Simulation summary

[GW (G0W0 from LDA)] phase III KNO3: calculated minimum direct energy gap = 7.166 eV
[DFT (PBEsol)] MnFe2Ni9 in Cmmm, -1.5% biaxial strain in the (001) plane, other dimensions held: total magnetic moment per atom = 1.18 μ_B/atom
[r2SCAN meta-GGA] hcp Mg in P6_3/mmc, +1.5% biaxial strain in the (10-10) plane: volume per atom = 22.8 Å³ per atom [lab value: unstrained Mg (P63/mmc): volume = 23.24 Å³/atom (diffraction)]
[DFT (PBE)] Fe3CoPt3Ni5 in Pmm2: total magnetic moment per atom = 1.23 μ_B/atom
[EAM (force field)] PtCu6 in R-3m, -3% biaxial strain in the (0001) plane: energy relative to the unstrained structure = 20.74 meV atom⁻¹, average of the two in-plane principal stresses (tension taken as positive) = -10.07 GPa
[HSE06@PBE] In2GaAlN4 in Cm, +1.5% uniaxial strain along [100]: calculated energy gap = 1.69 eV
[MS2] AlB2-type WB2: DOS within ~0.2 eV of E_F = 0.480 states/eV per atom
[DFT (PBE)] Ag2Tl2AsCl in Pmn21, -1% uniaxial strain along [001]: volume per atom = 29.1 Å³ per atom
[r2SCAN meta-GGA] Al8P3As5 in Cm, Cm order with 50% unlike pairs (remark: doubtful: it includes the strain energy of another functional's geometry): energy measured from that of the Cm ordering with an unlike-pair fraction of 46% = -1.318 meV atom⁻¹
[DFT (PBEsol)] BaSnS2 in P2_1/c, +1% uniaxial strain along [010]: harmonic average of the effective mass of holes over crystal directions = 0.395 m₀, energy relative to the unstrained structure = 0.353 meV atom⁻¹, axial stress under uniaxial loading (tensile positive) = 0.406 GPa
[PBE+D3(BJ)] monoclinic InSe in C2/m, at 1.5 GPa: volume per atom = 24.6 Å³ per atom
[HSE06@PBE] LiAgTa2O6 in R3, -0.5% biaxial strain in the (0001) plane: calculated energy gap = 4.15 eV
[DFT (PBEsol)] CoPt2Ni in P3m1: volume per atom = 13.1 Å³ per atom
[HSE06 hybrid DFT] Ge7Si3 in R3m, +1.5% uniaxial strain along [0001]: calculated minimum direct energy gap = 1.076 eV
[DFT (PBEsol)] MnFe in Pm-3m, +3% uniaxial strain along [111]: calculated energy gap = 0.00 eV
[PET-OMAD-S (machine-learned potential)] MoNb2CN2 in P3m1: compression modulus = 277 GPa